1. lithium hydride in No. 225: PBE0 (remark: without LO-TO splitting) highest phonon wavenumber at q = 0 (without LO–TO splitting) 605 cm-1 [lab value: highest zone-centre phonon 592.4 cm⁻¹]
2. zinc-blende CuCl in F-43m: LDA (remark: without LO-TO splitting) highest phonon wavenumber at q = 0 (without LO–TO splitting) 190 cm-1 [lab value: highest zone-centre phonon 166 cm⁻¹ (4.2 K, inelastic neutron scattering)]